Calculated properties

We ran DFT-LDA on the (100) face of Pd2Ni intermetallic in I4/mmm, tetragonal (film 6.8 angstroms in thickness) and found that its net magnetic moment μ is 0.52 Bohr magnetons per atom.
We ran r2SCAN meta-GGA on Ge substituting for Al (site 2 of 4) in In2Al4As5Sb in P3m1 (1 in 16) (remark: doubtful: the moment doesn't fit the electron count, so bands are partly filled on this k-mesh) and found that its total magnetization of the cell is 0.556 μB and its maximum local spin moment is 0.098 μB.
We ran PBEsol+DMFT on Rh2Al3 intermetallic in P-3m1, trigonal and found that its largest screened d-shell local moment in the paramagnetic phase is 0.000 μB, its instantaneous d-shell moment (maximum over sites) is 1.095 μB and its quasiparticle mass enhancement is 1.043.
We ran optPBE-vdW on a neutral Al vacancy in Al2BAs3 in I-4m2 (30-atom cell, from the pure elements) (remark: doubtful: it includes the strain energy of another functional's geometry) and found that its defect formation enthalpy ΔHf is 2.35 eV.
We ran DFT (PBEsol) on Hf2ZrFe6Al3 intermetallic in Immm, orthorhombic and found that its computed band gap is 0.00 eV.
When Sc2Ni6B (scandium nickel boride) in Fm-3m, cubic is calculated with v2-sregTM, the density of states N(E) averaged over approximately EF ± 0.2 eV is 0.706 states/eV per atom.
We ran r2SCAN meta-GGA on a Mo substitutional on Ga in wurtzite GaN in P6_3mc, hexagonal (1 of 18 replaced) (remark: doubtful: the moment doesn't fit the electron count, so bands are partly filled on this k-mesh) and found that its computed largest gap near EF is 1.898 eV and its computed energy separation between the highest filled and lowest empty states is 0.000 eV. Experimentally, undoped GaN (wurtzite, P63mc) has a band gap of 3.5 eV.
When Sc2Ni2O7 (scandium nickel oxide) in Fd-3m, cubic is calculated with Hartree-Fock, the computed largest gap near EF is 10.78 eV and the computed energy separation between the highest filled and lowest empty states is 10.78 eV.
We ran SCAN+rVV10 on the (10-11) face of V2WMo2 intermetallic in R-3m, rhombohedral (film 10.8 angstroms in thickness) and found that its work function φ is 3.70 eV.
We ran WC on the (010) face of CrCo2 intermetallic in Cmcm, orthorhombic (film 12.8 angstroms in thickness) (remark: doubtful) and found that its work function φ is 4.84 eV.
We ran optPBE-vdW on the (10-10) face of TiPd2In intermetallic in P6_3/mmc, hexagonal (film 7.6 angstroms in thickness) (remark: doubtful: it includes the strain energy of another functional's geometry) and found that its γ_surf is 1.53 J/m^2.
When Ag6SnSb in P-6m2 is calculated with PBEsol+D3 (remark: doubtful: it includes the strain energy of another functional's geometry), the mixing energy relative to Ag3Sn and Ag3Sb in the P63/mmc structure is -2.073 meV atom⁻¹.
We ran r2SCAN+SOC on the (110) face of Mg2PdAu8 intermetallic in C2/m, monoclinic (film 11.6 angstroms in thickness) (remark: doubtful: it includes the strain energy of another functional's geometry) and found that its γ_surf is 1.27 J/m^2.
When Ag2KPSe4 in I-42m, tetragonal is calculated with MS0, the computed band gap is 0.82 eV.
When HfCo2Ga in P63/mmc is calculated with r2SCAN meta-GGA, the unit cell dimension a is 4.024 angstrom and the lattice constant c is 7.940 angstrom.
We ran DFT (PBEsol) on the (11-20) face of Ba2NiP (barium nickel phosphide) in R3m, rhombohedral (film 8.2 angstroms in thickness) and found that its work function φ is 2.31 eV.